First-principles data

RuRhGaGe (F-43m) / MACE-MPA-0 (machine-learned potential) / bulk modulus B0 215 GPa
Al3PAs2 (P3m1), +1% uniaxial deformation along [1-100] / rev-vdW-DF2 / theoretical energy band gap 1.3 eV
CaK2Te2 (Ibam) / r2SCAN meta-GGA / theoretical density 2.872 g/cc / mean distance to the closest neighbouring atom 3.217 angstrom / cell parameter a 8.363 angstrom / length of lattice vector b 13.79 angstrom / c 7.493 angstrom / average Ca-site bond length (4 nearest neighbors) 3.044 angstrom
Al3In4NP6 (R3m) / r2SCAN meta-GGA / theoretical density 3.997 g/cc / mean distance to the closest neighbouring atom 2.378 angstrom / cell parameter a 3.949 angstrom / c 68.31 angstrom / average distance from the In site to its first coordination shell 2.476 angstrom
LaPbO2Cl (I4mm) / GGA-PBEsol / minimum optical phonon frequency ω_min at the Γ point (imaginary modes negative) 83.63 cm-1 / ε∞ (isotropic average) 4.902 / long-wavelength refractive index n∞ averaged over polarisation directions 2.214 / birefringence (ne − no) -0.077
MnAsSe4 (P-1) / DFT-LDA / near-Fermi-level density of states (DOS, window half-width ≈ 0.4 eV) 0.369 states/eV per atom / spin polarisation near the Fermi level 5.03 % / maximum local spin moment 2.923 μB
ZrHfCSb (P-6m2) / PET-OMat-S (machine-learned potential) / G_VRH 67.54 GPa / E_VRH 174.1 GPa / c11 207.6 GPa / c12 103.8 GPa / c13 97.96 GPa / c33 222.3 GPa
ZnHgMg2Se4 (P-4m2) / BEEF-vdW / V/N 27 Å^3/atom
Sc2Cu2GeSn (P3m1) / PET-OMAD-S (machine-learned potential) / minimum optical phonon frequency ω_min at the Γ point (imaginary modes negative) 113.4 cm-1
Zr2Ti2CN (Cmmm) / r2SCAN meta-GGA / cell parameter a 7.726 angstrom / length of lattice vector b 7.010 angstrom / c 3.232 angstrom / theoretical density 5.772 g/cc / mean distance to the closest neighbouring atom 2.164 angstrom / avg. distance from Zr to its 3 NNs 2.269 angstrom
WCdBa2O6 (I4/m), pressurized to 6 GPa / DFT-LDA / theoretical energy band gap 3.0 eV
AlFe2B2 MAB phase / r2SCAN+rVV10 / magnetic moment per atom 0.6 μB/atom; vs experimental value: saturation moment per atom 0.5 μB (orthorhombic AlFe2B2 type, powder, SQUID magnetometry)
NiTaSi (F-43m), (001) plane strained biaxially by +2% / HISS / theoretical energy band gap 0.0 eV
Ga2C (P63/mmc) / r2SCAN meta-GGA / V/N 14 Å^3/atom
W2InLuO8 (P-3m1), lattice fixed to that of ScInW2O8 / v2-sregTM (remark: doubtful: the result may owe much to the strain of another method's geometry) / theoretical energy band gap 3.8 eV
CuNiPdSi (I-4m2) / RPA@r2SCAN / E_form -0.3 eV/atom
Co3Hf (Pm-3m), lattice fixed to that of HfIr3 / SCAN / near-Fermi-level density of states (DOS, window half-width ≈ 0.2 eV) 0.515 states/eV per atom / average Fermi velocity 2.485 10⁵ m/s / spin polarisation near the Fermi level -16.26 % / maximum local spin moment 1.244 μB
Al3PtWTi (Amm2) / r2SCAN+SOC / near-Fermi-level density of states (DOS, window half-width ≈ 0.2 eV) 0.340 states/eV per atom
MnAgO2 (C2/m), (100) plane strained biaxially by -1% / optB86b-vdW+SOC (remark: not the ground state) / near-Fermi-level density of states (DOS, window half-width ≈ 0.2 eV) 0.102 states/eV per atom / maximum local spin moment 3.591 μB / largest absolute orbital contribution to an atom's magnetic moment 0.005 μB
Cu2MgPd3 (P-3m1) / GGA-PBEsol / c33 281.8 GPa / c44 54.56 GPa / Drude plasma energy ħω_p averaged over directions 6.518 eV / ab-plane unscreened plasma frequency 6.645 eV / c-axis Drude plasma frequency 6.257 eV / (ρλ)_avg over directions 8.941 10⁻¹⁶ Ω m²
Co4Y3La (Imm2) / MACE-MPA-0 (machine-learned potential) / G_VRH 31.38 GPa / E_VRH 83.35 GPa / maximum zone-centre phonon frequency ω_max of the modelled cell 301.4 cm-1 / E_mix (ref. LaCo and YCo, both P63/mmc) 6.553 meV per atom / Hill-averaged Poisson ratio 0.328 / speed of sound (longitudinal, polycrystalline) 4.383 km s⁻¹
Pb4C3Ge (I-42m) / DFT-LDA / near-Fermi-level density of states (DOS, window half-width ≈ 0.2 eV) 0.099 states/eV per atom
Ga7N2P2As3 (R3m), +1.5% biaxial strain in the (0001) plane, other dimensions held / r2SCAN meta-GGA / strain energy 5.447 meV per atom / ⟨σ∥⟩ (tension positive) 3.005 GPa
Al3In2P4Sb (R3m), +2% equibiaxial strain in (11-20), other strain components zero / DSH / theoretical energy band gap 1.0 eV